Calculated properties

Ti$_4$AuSbN$_2$ (space group P$\bar{6}$m2, hexagonal), neutral N vacancy, 32-atom cell, chemical potentials of the pure elements
functional: OFR2
remark: doubtful: it includes the strain energy of another functional's geometry
defect formation energy: 4.16 eV

ScZr5Zn4 (space group P4/mmm), (110) surface, 9.2 Å film
functional: HISS
remark: doubtful: it includes the strain energy of another functional's geometry
surface energy σ: 1.73 J m-2

Co$_6$ZrSi$_4$ (space group P$\bar{6}$m2, hexagonal), neutral H interstitial defect, 33-atom cell, chemical potentials of the pure elements
functional: r2SCAN
defect formation energy: 0.53 eV

Mg$_2$Zn$_3$Se$_4$Te (space group R3m, rhombohedral)
functional: SOGGA
hole eff. mass (directional harmonic avg.): 0.392 m0

NbW$_2$(10$\bar{1}$0) surface (space group P$\bar{3}$m1, trigonal), slab thickness = 15.6 Å
functional: PET-MAD-S 1.6 (machine-learned potential)
surface energy σ: 3.39 J m-2

Nb$_2$V$_2$B$_3$ (space group C2/m, monoclinic)
functional: PET-OMAD-S (machine-learned potential)
formation enthalpy: -0.37 eV/atom

Y$_3$Ni$_2$CuAl$_3$(10$\bar{1}$0) surface (space group P$\bar{6}$2m, hexagonal), slab thickness = 18.1 Å
functional: r2SCAN
density of states within about 0.2 eV of the Fermi energy: 0.693 states/eV per atom

Te(001) surface (space group Pm$\bar{3}$m, cubic), slab thickness = 13.0 Å
functional: LDA
density of states within about 0.2 eV of the Fermi energy: 0.527 states/eV per atom

Ag$_2$SnTiS$_4$(110) surface (space group Pmn2$_1$, orthorhombic), slab thickness = 10.5 Å
functional: HISS
theoretical minimum vertical band gap: 2.621 eV

SrCaO$_4$ (space group C2/m, monoclinic)
functional: PBEsol
V/N: 13.5 Å^3/atom

Ti$_4$CP$_2$N(11$\bar{2}$0) surface (space group P$\bar{3}$m1, trigonal), slab thickness = 7.8 Å
functional: vdW-DF3-opt2
density of states within about 0.2 eV of the Fermi energy: 0.475 states/eV per atom

cubic BaF$_2$(110) surface (space group Fm$\bar{3}$m, cubic), slab thickness = 6.5 Å
functional: HISS+SOC
theoretical minimum vertical band gap: 7.901 eV
lab value: bulk BaF2 (Fm-3m): smallest direct gap 11.0 eV (far-UV reflectance)

Al4GaP3As2 (space group Cm), (010) surface, 5.9 Å film
functional: r2SCAN
CBM depth below vacuum: 4.98 eV

Ir$_2$NiCu$_2$Al$_5$ (space group Amm2, orthorhombic), Cd dopant on an Al site (next to 6 Al, 6 Cu and 2 Ni), on 1 of 20 sublattice sites
functional: HSE06
density of states within about 0.4 eV of the Fermi energy: 0.196 states/eV per atom

AgAlSe$_2$(101) surface (space group P4$_2$/m, tetragonal), slab thickness = 17.2 Å
functional: r2SCAN
theoretical minimum vertical band gap: 2.872 eV
lab value: bulk AgAlSe2 (I-42d): band gap 2.55 eV

B1 SrS(110) surface, slab thickness = 6.3 Å
functional: HISS
theoretical energy gap: 2.58 eV
lab value: bulk SrS (Fm-3m): band gap 4.1 eV (298 K)

Y$_4$Rh$_2$Au (space group R$\bar{3}$m, rhombohedral)
functional: r2SCAN+SOC
remark: doubtful: it includes the strain energy of another functional's geometry
formation enthalpy: -0.79 eV/atom

Ta$_3$Nb$_4$Mn(110) surface (space group P4/mmm, tetragonal), slab thickness = 6.8 Å
functional: r2SCAN
remark: doubtful: the cells may be in different spin or electronic states, so their differences needn't come from the stated change
density of states within about 0.2 eV of the Fermi energy: 1.001 states/eV per atom

Th$_2$Pd$_2$In (space group P4/mbm, tetragonal), neutral In vacancy, 30-atom cell, chemical potentials of the pure elements
functional: HSE06
remark: doubtful: it includes the strain energy of another functional's geometry
defect formation energy: 2.64 eV

GeS$_2$ (space group P4$_2$/nmc, tetragonal)
functional: GW (G0W0@r2SCAN)
theoretical largest E$_g$ near the Fermi energy: 2.771 eV
theoretical energy separation between the highest filled and lowest empty states: 2.771 eV
lab value: GeS2 (phase not stated): band gap 3.4 eV

Bi5SbTe8S (space group Cm)
functional: rev-vdW-DF2
electron effective mass: 0.13 m0

Sn2Si5C6Ge (space group R3m), B substituting for C (site 6 of 6), 5.56% B
functional: r2SCAN
density of states within about 0.4 eV of the Fermi energy: 0.070 states/eV per atom

CoCu$_3$Au$_4$In$_4$ (space group P2/m, monoclinic)
functional: PBEsol
V/N: 18.4 Å^3/atom

BaSr2Zn (space group P4mm)
functional: vdW-DF-cx
remark: doubtful
Fermi-surface average of v$_F$: 3.437 10⁵ m/s

In$_2$Bi$_2$Se$_5$ (space group P$\bar{3}$m1, trigonal), Pb dopant on an In site, on 1 of 14 sublattice sites
functional: PBEsol+D3
remark: doubtful: it includes the strain energy of another functional's geometry
ΔE$_{sub}$: 0.14 eV

ScTa$_2$Ru(010) surface (space group Immm, orthorhombic), slab thickness = 9.0 Å
functional: MGGAC
density of states within about 0.2 eV of the Fermi energy: 0.831 states/eV per atom

CaMgCu (space group P$\bar{6}$2m, hexagonal)
functional: PBEsol
bulk modulus B$_0$: 44 GPa

In$_5$As$_3$S$_3$ (space group Pm, monoclinic), Cd dopant on an In site (next to 4 As), on 1 of 15 sublattice sites
functional: r2SCAN
remark: doubtful
theoretical largest E$_g$ near the Fermi energy: 0.435 eV

Y2HfO5 (space group Cmcm), (001) surface, 10.8 Å film
functional: r2SCAN
ionisation energy: 4.71 eV

MgZrRhZn (space group F$\bar{4}$3m, cubic), Ca dopant on a Mg site, on 1 of 8 sublattice sites
functional: PBEsol
density of states within about 0.4 eV of the Fermi energy: 0.635 states/eV per atom

ZrTi$_3$Co$_4$Ge$_4$ (space group Cm, monoclinic)
functional: PET-OMat-S (machine-learned potential)
polycrystalline transverse sound velocity: 2.853 km s⁻¹
elastic-constant Debye temperature T$_D$: 388.6 K

La$_2$Zn$_5$Al$_3$ (space group P$\bar{4}$m2, tetragonal), neutral Al vacancy (5-fold site), 30-atom cell, chemical potentials of the pure elements
functional: HSE06
remark: doubtful: it includes the strain energy of another functional's geometry
defect formation energy: 1.36 eV